[non-SCC DFTB+LJ (tight binding)] MoS2, sheet, -2.4% biaxial strain in its plane: hole effective mass m_h* harmonically averaged over directions = 0.924 mₑ, E_strain = 23.03 meV atom⁻¹, avg. in-plane σ_2D (tension > 0) = -5.137 N/m
[PBEsol] Ga2AlN3 (P3m1), P3m1 order with 33% unlike pairs: relative energy vs. the P3m1 ordering with 17% heteroatomic pairs = 1.265 meV atom⁻¹
[PBE+D3(BJ)] In2Ga2AsP3 (R3m): cell volume per atom = 23.7 Å3/atom
[PBEsol] ZrS2 (I41/amd): cell volume per atom = 23.0 Å3/atom
[PET-MAD-S 1.6 (machine-learned potential)] Ag2AlGaS4 (I-4): ΔE_f = -0.80 eV atom⁻¹
[PBE] Mg3Zn2S5 (Immm) (remark: doubtful): average electron effective mass = 0.34 mₑ
[PBEsol] Ti2W5 (Fmmm): density of states N(E) averaged over approximately E_F ± 0.2 eV = 0.844 states/eV per atom
[LDA] MoIrSe2Te2 (P2/m) (remark: doubtful: it includes the strain energy of another functional's geometry): ΔE_f = -0.23 eV atom⁻¹
[rigid-ion Morse (force field)] Ruddlesden-Popper Sr2TiO4 (I4/mmm), -1.5% biaxial strain in the (100) plane: E_strain = 4.234 meV atom⁻¹, direction-averaged in-plane stress σ_ip (positive for tension) = -3.345 GPa
[PET-OMat-S (machine-learned potential)] Ti3NbC4 (P-43m): arithmetic mean of the Voigt and Reuss shear moduli = 51.55 GPa, Hill-averaged Young's modulus = 139.9 GPa, C11 = 210.8 GPa, C12 = 139.8 GPa, C44 = 66.22 GPa [measured: Ti0.75Nb0.25C (alloy, Fm-3m): Young's modulus = 497 GPa (nanoindentation)]
[PBEsol] Au2ZnSnS4 (I-4): computed band gap = 0.00 eV
[revPBE] NbWMo3 (Fmm2), (001) biaxial strain, ε = +2%: cell volume per atom = 16.8 Å3/atom